Simulation summary

With DD-PBE0, we obtain for 3R-gallium monoselenide a computed band gap of 1.7 eV. Measurements on GaSe (R3m) find a band gap of 2.0 eV.